Simulation summary

Crystal	Symmetry	Case	Theory	Remark	Result	experiment
C3H6N2S	P21/c	at 0.5 GPa	LDA	-	calculated minimum vertical band gap 3.298 eV	-
tetradymite-type Sb2SeTe2	R-3m	sheared by +1.8% between the [1-100] and [0001] axes	M05	-	calculated minimum vertical band gap 1.091 eV	unstrained Sb2SeTe2 (R-3m): band gap 0.34 eV (296 K, optical transmission)
monoclinic SnGeO3	P21/c	-	r2SCAN+rVV10	-	calculated minimum vertical band gap 2.209 eV	-
monoclinic C4H7N3S2	P21/c	-	HSE06+D3	doubtful: the cells may differ in a second way, such as a distortion that only some of them made, so their differences needn't come from the stated change	calculated minimum vertical band gap 2.654 eV; harmonic mean of the directional hole effective masses 1.465 m₀	-
trigonal PbSrK2Si2O7	P3	-	vdW-DF3-opt1	-	calculated minimum vertical band gap 3.356 eV	-
brookite (TiO2)	-	sheared by +1.8% between the [001] and [100] axes	HSE	-	calculated minimum vertical band gap 3.795 eV	unstrained TiO2 (brookite, Pbca): band gap 3.0 eV
tetragonal Ag6PNbS8	P-4m2	-	DD-RSH-CAM	-	calculated minimum vertical band gap 3.665 eV	-
trigonal W3MoS7Te	P3m1	-	TM	-	calculated minimum vertical band gap 0.924 eV	-
tetragonal ZrBaO3	I4/mcm	-	DD-PBE0	-	calculated minimum vertical band gap 5.050 eV	ZrBaO3 (cubic perovskite, Pm-3m): smallest direct gap 5.3 eV (Gamma-Gamma)
orthorhombic TaYN2O	Pmc21	pressure: 5 GPa	GGA-PBEsol	-	calculated minimum vertical band gap 2.574 eV	TaYN2O (alloy, Pnma) at ambient pressure: band gap 2.1 eV (diffuse reflectance)
cubic Kr	Fm-3m	-	M08-SO	-	calculated minimum vertical band gap 9.915 eV	Kr (solid, Fm-3m): band gap 11.7 eV
rhombohedral Al5In3Sb7As	R3m	fixed Ga3Al5Sb7As cell	r²SCAN	-	calculated minimum vertical band gap 0.209 eV	-
ZrTiO4	I41md	at 3 GPa	revTPSS	-	calculated minimum vertical band gap 2.591 eV	ZrTiO4 (alloy, Pbcn) at ambient pressure: band gap 3.65 eV (diffuse reflectance at room temperature)
trigonal TiCdN2	P3m1	fixed ZnTiN2 cell	DD-r2SCANH	-	calculated minimum vertical band gap 2.440 eV	-
orthorhombic Cd2Mg2CsAs3	Pmmm	fixed CsMg2Zn2As3 cell	HSE	-	calculated minimum vertical band gap 1.141 eV	-
SbGa3Se6	P21/m	on the lattice of SbAs3Se6	N12-SX	-	calculated minimum vertical band gap 1.470 eV	-